First-principles data

crystal	symmetry	functional	remark	computed band gap [eV]	observed
CsLiBe2Cl6	P1	DFT-HSE06	-	7.6	-
DyCuOSe	P4/nmm	DFT-HSE06	4f levels left out	2.5	-
NbWB₄	P6/mmm	DFT-r2SCAN	-	0.0	-
KAuS	Cmcm	DD-RSH-CAM with spin-orbit coupling	-	4.0	-
Pr₂CoGaO₆	R-3	r2SCAN+U	4f levels left out	2.5	-
Mg7CdTa4O18	P3	r2SCAN+rVV10	-	4.3	-
LiLuO₂	I4₁/amd	DFT-HSE06	-	5.9	-
ScZrRhZn	F-43m	DFT-PBEsol	-	0.0	-
MgThS₃	Cmcm	DFT-HSE06	-	1.9	-
SnBr₂	Pnma	DFT-HSE06	-	3.1	band gap 3.5 eV (single crystal, 300 K, optical absorption)
Cd₂NF	I4₁/amd	r2SCAN+rVV10	-	0.0	Cd2NF (alloy, Fm-3m): optical gap 2.48 eV (298 K, UV-vis diffuse reflectance)
PbBi₂S₄	R-3m	DFT-HSE06	-	1.3	-
hexagonal La₂O₃	P-3m1	DD-r2SCANH with spin-orbit coupling	-	6.0	band gap 6.0 eV (approximate)
SrSnBi₂	P4/mmm	DFT-r2SCAN	-	0.0	-
CsHgSiTe₃	P-1	DFT-PBEsol	-	1.0	-
In₂(TeO₃)₃	Pnma	DFT-HSE06	-	4.3	-